Calculated properties

We ran GGA-PBE on amakinite (Fe(OH)2) and found that its volume is 8.6 Å³/atom. In the lab, Fe(OH)2 (Cmcm) shows a volume of 7.45 Å³/atom (diffraction).
When the Ta-Ni-Os compound Ta2Ni2Os (space group I4/mmm, tetragonal) is calculated with GGA-PBE, the density is 15.45 g/cm³, the energy above competing phases is 9 meV/atom, the cohesive energy is 7.17 eV/atom and the states at Fermi level is 0.60 per eV per atom.
When CaCu3Co4O12 (space group Immm) is calculated with r²SCAN (remark: the magnetic order is undecided), the largest atomic moment is 0.53 μB, the magnetisation is 0.06 T, the size of the spin polarisation at Fermi level is 98 % and the lead of parallel spins over the best other order is -1 meV per magnetic atom.
When NbIBr3 (space group C2/m, monoclinic) is calculated with HSE, the calculated band gap is 1.82 eV.
We ran HSE on the magnesium scandium tantalum oxide Mg2ScTaO6 (space group R3, rhombohedral) and found that its calculated least direct gap is 6.30 eV, its density is 5.62 g/cm³ and its energy above competing phases is 14 meV/atom.
We ran r²SCAN on KBaFeH6 (space group F-43m) and found that its calculated band gap is 0.00 eV.
We ran r²SCAN on the Ca-Gd-Mg compound CaGdMg6 (space group Fm-3m, cubic) and found that its largest atomic moment is 7.74 μB, its magnetisation is 0.48 T, its size of the spin polarisation at Fermi level is 62 % and its lead of parallel spins over the best other order is 187.9 meV per magnetic atom.
We ran r²SCAN+rVV10 on Sr2BN2Cl (space group Pnma, orthorhombic) and found that its density is 3.51 g/cm³, its energy above competing phases is -25 meV/atom and its cohesive energy is 5.27 eV/atom. In the lab, Sr2BN2Cl (orthorhombic) shows a density of 3.501 g/cm³ (X-ray density).
We ran HSEsol on the silver bismuth tin selenide AgBiSnSe3 (space group R3m, rhombohedral) and found that its calculated least direct gap is 0.75 eV, its density is 6.98 g/cm³ and its energy above competing phases is 30 meV/atom.
We ran G0W0@r²SCAN on Cs2Zn3S4 (space group C222) and found that its least direct gap by G0W0 from r2SCAN is 4.25 eV and its excess of the least direct gap over the band gap by G0W0 from r2SCAN is 0.00 eV.
When the rubidium iron oxide Rb2FeO3 (space group C2/c, monoclinic) is calculated with r²SCAN+U, the density is 4.49 g/cm³ and the energy above competing phases is 14 meV/atom.
When LiZrIrSn (space group F-43m) is calculated with GGA-PBE, the calculated band gap is 1.50 eV.
When the sodium lutetium iron oxide Na4Lu3FeO8 (space group C2/m, monoclinic) is calculated with r²SCAN+U, the volume is 12.5 Å³/atom.
When the Ti-V-Mo compound Ti3VMo3 (space group P2/m, monoclinic) (NSP calculation) is calculated with r²SCAN+rVV10, the energy of formation is -0.05 eV/atom.
We ran r²SCAN on the tantalum nitride TaN (space group I4/mcm, tetragonal) and found that its net moment is 0.00 μB/atom.
When perovskite-type ScRh3B is calculated with GGA-PBE, the volume is 14.0 Å³/atom. When it is measured, the volume is 13.56 Å³/atom (diffraction).
We ran r²SCAN+U on InCrF6 (space group R-3) and found that its volume is 13.1 Å³/atom.
When the Pd-Zn compound Pd3Zn4 (space group C2/m, monoclinic) is calculated with r²SCAN, the density is 9.84 g/cm³, the energy above competing phases is 39 meV/atom, the cohesive energy is 3.09 eV/atom and the states at Fermi level is 0.25 per eV per atom.
When Li2ZrWO6 (space group R3) is calculated with r²SCAN, the density is 5.96 g/cm³, the energy above competing phases is 48 meV/atom and the cohesive energy is 6.16 eV/atom.
We ran r²SCAN+U on C-type CrP3O9 and found that its energy of formation is -2.43 eV/atom.
We ran HSE on I2O5 (space group Fdd2, orthorhombic) and found that its calculated band gap is 3.75 eV.
When the chromium vanadium oxide Cr2VO6 (space group P21/c, monoclinic) is calculated with r²SCAN+U, the largest atomic moment is 2.19 μB, the magnetisation is 0.66 T, the size of the spin polarisation at Fermi level is 100 % and the lead of parallel spins over the best other order is 7 meV per magnetic atom.
When Rb2Ag2GeS4 (space group Fddd) is calculated with r²SCAN+rVV10, the volume is 25.8 Å³/atom. As measured, Rb2Ag2GeS4 (C2/c) has a volume of 26.06 Å³/atom (296 K, diffraction).
When the iron boride Fe5B2 (space group Cmmm, orthorhombic) (double counting: fixed, kelvin: 600) is calculated with PBEsol+DMFT at 600 K with a fixed double counting, the magnetic ions' share of the states at the poorer edge of the gap by DMFT, taken as 0 if there is no gap or a wide band sets it is 0.0 %.